Simulation summary

formula; symmetry; case; functional; remark; top optical phonon [cm-1]; experiment
tetragonal CaGe2PtSi; I4mm, #107; (110)-plane biaxial strain: +2.4%; HISS; without LO-TO splitting; 354; -
tetragonal GaRhSr; P4/nmm, #129; (001) in-plane biaxial strain of +1.5%, no out-of-plane cell relaxation; HISS; without LO-TO splitting; 227; -
tetragonal HgMgS4Zn2; P-4m2, #115; -; r²SCAN; without LO-TO splitting; 385; -
orthorhombic P2W; Cmc21, #36; (001)-plane biaxial strain: +1%; GGA-PBEsol; without LO-TO splitting; 531; unstrained P2W (Cmc21): highest zone-centre phonon = 550 cm⁻¹ (single crystal, Raman scattering)
trigonal HfO6Pt2; P-31m, #162; -; r²SCAN; without LO-TO splitting; 754; -
Mn2AlSi; P4/mmm; -; r²SCAN; "doubtful: the cells may be in different spin or electronic states, so their differences needn't come from the stated change; without LO-TO splitting"; 356; -
monoclinic BiInSe4; P2/c, #13; -; r²SCAN; without LO-TO splitting; 261; -
beta-CoGa; -; -; GGA-PBEsol; without LO-TO splitting; 243; -
β-GaS; P63/mmc; +1.12% shear strain between [1-100] and [11-20]; rVV10; without LO-TO splitting; 343; unstrained GaS (β, P63/mmc): highest zone-centre phonon = 360.6 cm⁻¹ (single crystal, 298 K, A1g, highest Raman-active mode, Raman scattering)
rhombohedral HgIn4Sb4Se; R3m, #160; -; PET-OMat-S (machine-learned potential); without LO-TO splitting; 190; -
orthorhombic In4IrLa2Pd; Amm2, #38; -; PET-OMAD-S (machine-learned potential); without LO-TO splitting; 158; -
ScZnCoGa; F-43m; -; GGA-PBEsol; without LO-TO splitting; 276; -
chalcopyrite ZnSiAs2; I-42d; at 2 GPa; MACE-MPA-0 (machine-learned potential); without LO-TO splitting; 381; -
trigonal HfOTi; P3m1, #156; -; HSE; without LO-TO splitting; 457; -
15R-SZn; R3m, #160; (0001)-plane biaxial strain: +0.8%; r²SCAN; without LO-TO splitting; 338; unstrained SZn (F-43m): highest zone-centre phonon = 277.5 cm⁻¹ (16 K, Raman scattering)
Be2Cd2STe3; Pmm2; on the lattice of Be2Hg2STe3; BLYP+D4; without LO-TO splitting; 489; -
HfTi2ZrO8; Imm2; -; GGA-PBEsol; without LO-TO splitting; 796; -
monoclinic As4V; C2/c, #15; -; GGA-PBEsol; without LO-TO splitting; 324; -
tetragonal NNi6Zn2; P4/mmm, #123; -; SevenNet-0 (machine-learned potential); without LO-TO splitting; 553; -
monoclinic Ga2SeTe2; Cc, #9; (010) in-plane biaxial strain of -1.5%, no out-of-plane cell relaxation; r²SCAN; without LO-TO splitting; 274; -
rhombohedral Ag2AlCl6Na; R3, #146; -; GGA-PBEsol; without LO-TO splitting; 336; -
Pb4CdSTe4; R-3m; -; PET-OMat-S (machine-learned potential); without LO-TO splitting; 181; -
H; I4/mmm; at 2 GPa; HSE06+D3; without LO-TO splitting; 4360; H2 (P63/mmc) at ambient pressure: highest zone-centre phonon = 4150 cm⁻¹ (coherent Raman spectroscopy of the Q1(0) vibron)
chalcopyrite As2MgSi; I-42d, #122; applied [001]–[100] shear of +1.8%; GGA-PBEsol; without LO-TO splitting; 389; -